Calculated properties

formula; symmetry; system; functional; calculated band gap [eV]; experimental value
alpha-PbO2-type GeO2; -; -; r2SCANh; 3.6; GeO2 (rutile, P42/mnm): band gap = 4.6 eV
trigonal Ga5AlN6; P3m1; biaxial ε∥ = +2.4%, (0001) plane; HSE06@PBE; 3.2; -
BaPbHf2S6; P4/mmm; on the lattice of BaPbTi2S6; GGA-PBEsol; 0.3; -
trigonal ordered CuIn0.5Ga0.5O2; P-3m1; +2.4% biaxial (0001) strain at constant perpendicular cell length; PBE0; 2.2; -
monoclinic ordered Ge0.25Si0.75O2; C2/m; biaxial ε∥ = +1%, (100) plane; GGA-PBEsol; 3.7; -
cubic TaIr3; Pm-3m; keeping the FeIr3 lattice; optB88-vdW; 0.0; -
Cu3BiS3; P212121; -1.2% biaxial strain in the (100) plane; GGA-PBE; 0.5; unstrained Cu3BiS3 (wittichenite, P212121): band gap = 1.2 eV
hexagonal ordered Ge0.75Si0.25; P63mc; -; HSEsol; 0.8; -
cubic Na4H3F; Pm-3m; +0.5% uniaxial deformation along [110]; HSE06@PBE; 4.9; -
monoclinic CdIn2Se4; C2; -; GGA-PBE; 1.0; CdIn2Se4 (P-42m): band gap = 1.55 eV (photocurrent spectral response in a photoelectrochemical cell)
trigonal As2AlB3N6; P3m1; P = 8 GPa; r²SCAN; 0.0; -
orthorhombic TiWN; Cmmm; -; r²SCAN; 0.0; -
orthorhombic Zr2NbRu3Si3; Amm2; under uniaxial strain of -3% in the [010] direction, other dimensions fixed; GGA-PBE; 0.0; -
trigonal Ti2MoN3; P-3m1; P = 10 GPa; SCAN; 0.0; -
orthorhombic ordered Mg0.25Cd0.25Zn0.5O; Amm2; biaxial ε∥ = -1.2%, (001) plane; GGA-PBE; 0.7; -
Hf2ZrSiO8; Pmm2; -; WC; 1.6; -
monoclinic Al3B4N7; Cm; P = 2 GPa; LAK; 3.6; -
rhombohedral ordered Mg0.5Zn0.5Ga0.5Al1.5O4; R3m; -; HSE06@PBE; 5.8; -
monoclinic HfPtSe4; P2/m; biaxial ε∥ = -1.2%, (100) plane; rev-vdW-DF2; 0.0; -
Sr2HfRuO6; C2/m; -; LAK; 0.0; -
monoclinic MnPS3; C2/m; +0.75% uniaxial deformation along [010]; rev-vdW-DF2; 1.0; unstrained MnPS3 (monoclinic, C2/m): optical gap = 3.0 eV
monoclinic La2NiSnO6; P21/c; ferromagnetic order; r2SCAN+rVV10; 2.5; -
NiPd; Pm-3m; at 1.5 GPa; GGA-PBEsol; 0.0; -
cubic Cs2RbBiF6; Fm-3m; -; HSE06@PBE; 6.1; -
trigonal YAl3N4; P3m1; keeping the ScAl3N4 lattice; revPBE; 2.5; -
trigonal HfMo5N6; P-31m; -; r2SCAN+SOC; 0.0; -
hexagonal ordered W0.5Mo0.5S2; P-6m2; biaxial ε∥ = +2%, (0001) plane; PBE+D3(BJ); 0.6; unstrained W0.5Mo0.5S2 (alloy, P63/mmc): band gap = 1.4 eV (photoluminescence at ambient conditions)
CoZn; P-6m2; +2.25% biaxial strain in the (0001) plane, other dimensions held; r²SCAN; 0.0; -
rhombohedral GaLu3O6; R3; keeping the GaSc3O6 lattice; DFT-LDA; 4.3; -
TlPO3; P-421c; -0.5% uniaxial strain along [001]; GGA-PBEsol; 3.3; -
trigonal ordered Sn0.2Si0.8C; P3m1; -; HSE06@PBE; 1.8; -
SbB5N6; Cm; -; LAK; 3.1; -